crystal  space group  system  expt.  functional  remark  result
Co2NiGe3  C2/m  -  -  PET-OMat-S (machine-learned potential)  -  Voigt–Reuss–Hill shear modulus 29.92 GPa; Young's modulus E in the Hill approximation 83.73 GPa; Voigt-Reuss-Hill Poisson ratio ν_VRH 0.399; polycrystalline longitudinal sound velocity 4.597 km s⁻¹; v_t (polycrystal) 1.882 km s⁻¹; Θ_D (elastic) 270.2 K
SiS2  P3221  -  -  DFT-r2SCAN  -  ε_s 8.2
ordered CdI1.5Cl1.5  C2  +2% biaxial strain in the (001) plane  -  sX-LDA  -  computed VBM–CBM gap 2.96 eV
Y4AsP2Se  P2/m  +1.5% biaxial strain in the (001) plane  -  PET-OMat-S (machine-learned potential)  without LO-TO splitting  highest-frequency Γ mode without LO–TO splitting 287 1/cm
GaRhS  Pmn21  -  -  GAM  -  V/N 17.4 Å^3/atom
RhAsSe  P213  -  -  r2SCAN+rVV10  -  computed VBM–CBM gap 1.14 eV
Rb2ThSnS4  P2/m  -  -  DFT-r2SCAN  -  computed direct band gap 1.961 eV
SnGe  R-3m  at 0.5 GPa  -  DFT-r2SCAN  -  volume change -0.959 %
SnGe2  P-3m1  -  -  AM05  -  average DOS within approximately ±0.2 eV of the Fermi level 0.056 states/eV per atom
AlAgZr2  P4/mmm  +1.5% uniaxial strain along [110]  -  DFT-HSE06  -  minimum optical phonon frequency ω_min at the Γ point (imaginary modes negative) 111.0 1/cm
SnCdNa2S4  I-4  -  -  r2SCAN+D3(BJ)-ATM  -  V/N 26.1 Å^3/atom
AuInBa2As2  P-6m2  -  -  SevenNet-0 (machine-learned potential)  -  E_f -0.82 eV atom⁻¹
TiRh2In  P4/mmm  -  -  MS-PBEl  -  E_f -0.71 eV atom⁻¹
Mn2La2O3S2  I4/mmm  on the lattice of La2Fe2O3S2  -  DFT-HSE06  -  magnetic moment 1.11 μ_B/atom
Ta2NbTi3C3  P3m1  on the lattice of Ta2NbMo3C3  -  r2SCAN+D3(BJ)-ATM  -  average DOS within approximately ±0.2 eV of the Fermi level 0.897 states/eV per atom
Co2RuScC  P4/mmm  +1% biaxial strain in the (001) plane  -  PBEsol+DMFT  -  long-time d-shell moment in the paramagnet (maximum over sites) 0.367 μB; instantaneous d-shell moment (maximum over sites) 1.488 μB; quasiparticle mass enhancement 1.734
Ti2NP  P63/mmc  -  -  PET-OMat-S (machine-learned potential)  -  bulk elastic modulus 189 GPa
IrNb  P4/mmm  -  volume = 15.68 Å³/atom (diffraction)  DFT-PBEsol  -  V/N 15.6 Å^3/atom
LiGeP  R3m  -  -  AFQMC  -  cohesive energy (E_coh) 3.402 eV atom⁻¹
Co3PtN  Pm-3m  -2% biaxial strain in the (001) plane  -  DFT-r2SCAN  without LO-TO splitting  highest-frequency Γ mode without LO–TO splitting 683 1/cm
AlV2  Fmmm  -  -  DFT-HSE06  -  computed VBM–CBM gap 0.00 eV
LaBr2  R3m  +1.2% biaxial strain in the (0001) plane  -  rVV10  -  avg. Fermi velocity v_F 1.013 10⁵ m/s; energy difference ΔE with respect to the unstrained lattice 1.737 meV atom⁻¹; direction-averaged in-plane stress σ_ip (positive for tension) 0.604 GPa
MnCs2Cl4Br2  I4/mmm  -  -  rSCAN  -  largest local spin magnetic moment μ_spin 3.129 μB
BiCd2Ag3O6  C2/m  -  -  MACE-MPA-0 (machine-learned potential)  -  minimum optical phonon frequency ω_min at the Γ point (imaginary modes negative) 33.18 1/cm
Hf8TeSeS2  Imm2  -  -  SevenNet-l3i5 (machine-learned potential)  -  E_f -0.81 eV atom⁻¹
PbSnBa2O6  C2/m  +1% uniaxial strain along [100]  -  MACE-MPA-0 (machine-learned potential)  without LO-TO splitting  highest-frequency Γ mode without LO–TO splitting 632 1/cm
CuLiHf4  Cmmm  -  -  DFT-r2SCAN  -  average DOS within approximately ±0.2 eV of the Fermi level 0.554 states/eV per atom
AuCaP  P63/mmc  -  -  WC  -  computed VBM–CBM gap 0.00 eV
In3Ta5  Cmmm  -  -  HSE12s  -  V/N 19.0 Å^3/atom
Mg4Te3O  P-43m  -  -  SevenNet-0 (machine-learned potential)  -  polycrystalline longitudinal sound velocity 4.100 km s⁻¹; v_t (polycrystal) 1.853 km s⁻¹; Θ_D (elastic) 206.1 K
ZnTlAlSe3Te  P1  -  -  DFT-r2SCAN  -  V/N 27.9 Å^3/atom
Zr3MgO  Pm-3m  -  -  DFT-HSE06  -  computed VBM–CBM gap 0.00 eV